Computed values

hybrid DFT (HSE06) predicts that Ir replacing Ti (Ir_Ti) in O2Ti-II (substituted fraction x = 1/8) (remark: doubtful) has a theoretical widest gap near the Fermi level of 1.471 eV. Measurements on O2Ti (Pbcn) find a band gap of 3.18 eV (powder, nanostructure, valence-loss EELS and UV-VIS diffuse reflectance).
hybrid DFT (HSE06) predicts that In replacing Tl (In_Tl) (site 1 of 2) in CsI4RbTl2 (P2/m) (substituted fraction x = 1/8) has a theoretical widest gap near the Fermi level of 3.523 eV and a theoretical gap between filled and empty levels of 3.523 eV.